DFT results

With TASK, we obtain for wurtzite CdS (space group P63mc) (at 4 GPa) a hole mass (harmonic mean over directions) of 0.469 m_e. When CdS (wurtzite, P63mc) at ambient pressure is measured, the hole mass is 0.8 m_e. Calculations on BN (space group F-43m) (-1% biaxial strain in the (111) plane) with DFT (PBEsol) yield a hole mass (harmonic mean over directions) of 0.534 m_e, a shear modulus (Hill average) of 402.7 GPa, a Young's modulus (Hill average) of 911.3 GPa, an energy relative to the unstrained cell of 4.051 meV/atom and a mean in-plane stress, positive in tension of -11.16 GPa. Measurements on unstrained BN (cubic, F-43m) find a Young's modulus of 900 GPa (polycrystal, 298 K, binderless sintered, grain size 2-12 um). Measurements on unstrained BN (zincblende, F-43m) find a shear modulus of 399 GPa (single crystal, Brillouin scattering). With MS2, we obtain for AgCs2SbCl6 double perovskite a hole mass (harmonic mean over directions) of 0.403 m_e. With DFT-LDA, we obtain for ZnTe (space group F-43m, no. 216) (-3.6% (001) biaxial strain, out-of-plane dimension fixed) a hole mass (harmonic mean over directions) of 0.186 m_e. Experimentally, unstrained ZnTe (F-43m) has a hole mass of 0.6 m_e (300 K).